Simulation summary

Task: estimate the r²SCAN+D3(BJ)-ATM result for Zr2I5Br in Amm2.
Answer: volume 38.1 Å³ per atom

Task: estimate the PBEsol result for Zn3CdGe4As6Sb2 in P1.
Answer: volume 24.5 Å³ per atom

Q: What does LDA give for hcp gold in P63/mmc?
A: The volume is 16.9 Å³ per atom.
In experiments on it, the volume is 17.77 Å³/atom (diffraction).

Q: What does PET-OMat-S (machine-learned potential) give for MgNiAg4Si2S8 in Amm2?
A: The volume is 21.1 Å³ per atom.

Q: What does SevenNet-0+D3(BJ) (machine-learned potential) give for InSeF in C2/m?
A: The volume is 20.3 Å³ per atom.

Task: estimate the HSE06 result for MgZn2HgTe4 in I-4.
Answer: volume 31.6 Å³ per atom

Q: What does r2SCAN give for Nb5B6 in Cmmm (+1% biaxial strain in the (001) plane)?
A: The volume is 10.9 Å³ per atom.

Q: What does r²SCAN+rVV10 give for C6H6Cl6FeO9Ru2 in P-1 (pressure: 0.5 GPa)?
A: The volume is 14.9 Å³ per atom.
Measurements on C6H6Cl6FeO9Ru2 (P-1) at ambient pressure find a volume of 16.04 Å³/atom (120 K, diffraction).

Task: estimate the r2SCAN result for Mg3Hg2Se5 in I-4m2 (+1.5% (001) biaxial strain).
Answer: volume 27.7 Å³ per atom

Q: What does HSE06+D3 give for IBr3 in P-1 (pressure: 1 GPa)?
A: The volume is 33.9 Å³ per atom.

Q: What does r²SCAN+D3(BJ) give for MgSc4Ag2Zn in R-3m?
A: The volume is 19.8 Å³ per atom.

Q: What does PBEsol give for Au4Ag2Li3 in C2/m?
A: The volume is 15.8 Å³ per atom.

Task: estimate the HSE06 result for Sr2MgAl3 in Cm.
Answer: volume 26.9 Å³ per atom
Experimentally, Sr2MgAl3 (P63/mmc) has a volume of 29.69 Å³/atom (293 K, diffraction).

Q: What does PBEsol give for Hf6RhPb2 in P-62m (uniaxial strain ∥ [0001]: +1%)?
A: The volume is 21.1 Å³ per atom.

Q: What does HSE06 give for USn in R-3m (remark: doubtful: it relaxed to a cell whose proportions differ from the given one's by over 8%)?
A: The volume is 25.8 Å³ per atom.

Q: What does PET-MAD-S 1.6 (machine-learned potential) give for TiRh4Zn2Ge in P4/mmm (+1% (001) biaxial strain)?
A: The volume is 13.8 Å³ per atom.

Q: What does r2SCAN give for NbAg in P4/nmm?
A: The volume is 17.9 Å³ per atom.

Q: What does LDA give for LiTiCoSn in F-43m?
A: The volume is 13.3 Å³ per atom.

Task: estimate the r2SCAN result for SnGe4Si7 in P3m1 (+3% biaxial strain in the (0001) plane).
Answer: volume 23.1 Å³ per atom

Q: What does SevenNet-l3i5 (machine-learned potential) give for Mg3Zn3S5Se in P1?
A: The volume is 22.3 Å³ per atom.

Task: estimate the PBEsol result for ZrIrCuIn in F-43m.
Answer: volume 16.6 Å³ per atom

Q: What does GAM give for In6GaP7 in R3?
A: The volume is 25.5 Å³ per atom.

Q: What does vdW-DF3-opt1 give for Mg6SnSiNF in F-43m (uniaxial strain ∥ [111]: -1.6%)?
A: The volume is 16.3 Å³ per atom.

Task: estimate the r2SCAN result for B2 nitinol.
Answer: volume 13.3 Å³ per atom
Experiment gives TiNi (P21/m) a volume of 13.64 Å³/atom (diffraction).

Q: What does PET-OMat-S (machine-learned potential) give for Li4Pd2GaAl in P-6m2?
A: The volume is 16.3 Å³ per atom.

Task: estimate the r2SCAN result for V2Pd in Fmmm.
Answer: volume 13.8 Å³ per atom

Q: What does r²SCAN+rVV10 give for CrPd2O6 in C2/m (spins alternating (010) planes)?
A: The volume is 11.1 Å³ per atom.

Task: estimate the PBEsol result for Ta2WO8 in Cm.
Answer: volume 14.0 Å³ per atom

Task: estimate the HSEsol result for Ti2WAl2 in C2/m (-2.4% (001) biaxial strain).
Answer: volume 15.1 Å³ per atom

Q: What does r2SCAN give for InGa3P2As2 in P3m1?
A: The volume is 22.8 Å³ per atom.

Q: What does MACE-MPA-0 (machine-learned potential) give for ErSc2Ga4 in I4/mmm?
A: The volume is 20.0 Å³ per atom.

Task: estimate the PBEsol result for Ba3CaGe2O9 in P-3m1.
Answer: volume 13.5 Å³ per atom